## UIr6Ge6 (P6/mmm)
PBEsol+SOC results
remark: not the ground state
net spin moment: 0.1 μB/atom

## In4Ga2Sb3As3 (P-4m2)
HSE06 results
remark: doubtful: it includes the strain energy of another functional's geometry
E_f: -0.3 eV per atom

## SrLaZn2Si2 (P-3m1)
PET-OMat-S (machine-learned potential) results
volume per atom: 23 Å³/atom

## MgAg2SnTe4 (Ama2)
PBEsol+D3(BJ) results
theoretical band gap: 0.0 eV

## ScMnGe (P-62m)
r²SCAN results
bulk modulus B0: 88 GPa

## orthorhombic Bi2S3, -2% strain applied along the [001] axis
CHGNet 0.3.0+D3(BJ) (machine-learned potential) results
volume per atom: 23 Å³/atom
observed: unstrained Bi2S3 (Pnma): volume = 25.35 Å³/atom (diffraction)

## ZnInPSe (R3m)
N12 results
remark: doubtful
static k value: 12

## AgHg2InS4 (Pmn2_1)
GGA-PBEsol results
remark: doubtful: the gap is so narrow that the bands may be crossed or inverted
theoretical direct band gap: 0.133 eV